DFT results

At the SevenNet-0 (machine-learned potential) level, Ti6AlSn [P-3m1] (2/2 superlattice) shows a cell volume per atom of 17.4 Å^3/atom.
At the PET-OMat-S (machine-learned potential) level, Ta2Nb2C3 [R-3m] (2/2 superlattice) shows a VRH shear modulus G of 134.8 GPa, a Young's modulus (Voigt–Reuss–Hill average) of 344.3 GPa, an elastic stiffness c11 of 485.7 GPa, an elastic stiffness c12 of 138.7 GPa, an elastic stiffness c13 of 152.6 GPa and an elastic stiffness c33 of 455.5 GPa.
At the v2-sregTM level, a sheet of Te2As2S (two layers, parallel, Te over Te) shows an electron affinity of 3.95 eV.
At the MEAM (force field) level, Mn3Fe3Co2 [Pmm2] (1/1 superlattice) shows a θD from elastic constants of 378.7 K.
According to vdW-DF3-opt1, NbVCr4 [F-43m] (1/1 superlattice) has a cell volume per atom of 12.9 Å^3/atom.
At the DFT-r2SCAN level, CsCl-type PdAl shows a formation enthalpy of -0.90 eV atom⁻¹. Experiment gives PdAl (phase not stated) a formation enthalpy of -180 kJ/mol.
At the MACE-MPA-0 (machine-learned potential) level, Co3Cu [Imm2] shows a θD from elastic constants of 437.4 K.
According to DFT-PBEsol, PtSi2 [Fm-3m] has a DOS within ~0.4 eV of EF of 0.302 states/eV per atom.
At the rVV10 level, a 2D sheet of SnHgSe2 (two monolayers stacked with a 180° twist, selenium above tin) (remark: doubtful) shows an electron affinity of 4.51 eV.
According to DFT-HSE06, ordered Hf0.5Zr0.5Ge [P2_1/m] (4/4 superlattice) has a cell volume per atom of 18.4 Å^3/atom.
According to DFT-r2SCAN, PdPt2NiSiGe [P3m1] (2/2 superlattice) has a calculated electronic band gap of 0.00 eV.
At the DFT-PBEsol level, ordered Pd2Ge0.5Si0.5 [P4/mmm] shows a cell volume per atom of 15.6 Å^3/atom.
According to DFT-r2SCAN, Ni6CuAu [P2/c] (2 + 2 superlattice) has a DOS within ~0.4 eV of EF of 1.035 states/eV per atom and a spin polarization around the Fermi energy of -69.15 %.
At the DFT (LDA) level, Sc2Zr3Ti3P4 [Pmn2_1] (2/2 superlattice) shows a calculated electronic band gap of 0.00 eV.
According to vdW-DF, NiIrGe2 [Pmc2_1] (1/1 superlattice) (remark: doubtful: it includes the strain energy of another functional's geometry) has a formation enthalpy of -0.12 eV atom⁻¹.
According to DFT-PBEsol, Au2AgIn [Pmmn] has an a-axis lattice constant of 4.721 Å, a b of 5.943 Å, a c lattice constant of 5.076 Å, a density of 14.38 g/cm^3, an average nearest-neighbor distance of 2.889 Å and an avg. distance from Au to its 12 NNs of 2.931 Å.
According to DFT-PBEsol, MAX-phase V2GaC has a formation enthalpy of -0.60 eV atom⁻¹.
According to DFT-HSE06, Ti2TaNbBi2 [P4mm] (1 + 1 superlattice) has a cell volume per atom of 19.4 Å^3/atom.
At the HSEsol level, Nb2C [P-3m1] shows a calculated electronic band gap of 0.00 eV. Experiment gives NbC0.5 (alloy, orthorhombic) a band gap of 0 eV (a metal, no gap).
At the DFT-HSE06 level, La2SeSF2 [P2_1/m] (2/2 superlattice) shows a formation enthalpy of -3.29 eV atom⁻¹.
At the DFT-r2SCAN level, Y3Sc3Zn2N2 [R-3m] (1/1 superlattice) shows a formation enthalpy of -0.99 eV atom⁻¹.
At the SOGGA level, V2Ru3Ir3 [R-3m] (1 + 1 superlattice) shows a cell volume per atom of 13.3 Å^3/atom.
According to DFT-PBEsol, Sc2AsS [R-3m] has a DOS within ~0.4 eV of EF of 0.376 states/eV per atom, a VRH shear modulus G of 63.84 GPa, a Young's modulus (Voigt–Reuss–Hill average) of 157.6 GPa, an elastic stiffness c11 of 178.3 GPa, an elastic stiffness c12 of 50.05 GPa and an elastic stiffness c13 of 68.23 GPa.
According to DFT-r2SCAN, Pd2NiPtSi2 [Pmm2] (3/3 superlattice) has an avg. distance from Pt to its 8 NNs of 2.545 Å.
At the AM05 level, CoB (cobalt monoboride) [Pnma] (remark: doubtful: it includes the strain energy of another functional's geometry) shows a formation enthalpy of -0.51 eV atom⁻¹.
According to PET-OMat-S (machine-learned potential), ScCo3B2 [P6/mmm] has a cell volume per atom of 10.2 Å^3/atom. As measured, ScCo3B2 (P6/mmm) has a volume of 10.27 Å³/atom (diffraction).
At the RPA@r2SCAN level, beta-molybdenum digermanide [I4/mmm] shows a formation enthalpy of -0.15 eV atom⁻¹.
According to DFT-r2SCAN, LaZnGa2Ge [I4mm] has a DOS within ~0.4 eV of EF of 0.328 states/eV per atom.
At the BEEF-vdW level, YHoGa4 [F-43m] (1/1 superlattice) shows a DOS within ~0.4 eV of EF of 1.140 states/eV per atom, a spin polarization around the Fermi energy of -56.82 % and a highest spin moment of any atom of 3.420 μ_B.
At the PET-MAD-S 1.6 (machine-learned potential) level, MoWSiGe3 [Amm2] (1/1 superlattice) shows a bulk elastic modulus of 172 GPa.
At the MS-B86bl level, CrTi2HfC2N2 [Cm] (2/2 superlattice) shows a magnetic moment of 0.28 Bohr magnetons per atom.
According to DFT-PBEsol, YSiGe [P2/c] (2/2 superlattice) has a DOS within ~0.4 eV of EF of 0.369 states/eV per atom.